First-principles data

C7H6ClNO2 (P-1), at 4.5 GPa | HSE06+D3 | lattice constant a 3.462 Å | lattice constant b 5.301 Å | lattice constant c 16.36 Å | density 1.932 g/cm³ | mean distance to the nearest neighbour 1.193 Å | shortest distance from H to its first shell of neighbours 1.076 Å [measured: C7H6ClNO2 (P-1): a = 3.872, b = 5.807, c = 17.372 Å (single crystal, 293 K, single-crystal X-ray diffraction, on the paper's own axes)]
C6H6N2O5 (P21/c) | HSE06+D3 | shortest distance from N to its first shell of neighbours 1.045 Å | longest distance from N to its first shell of neighbours 1.280 Å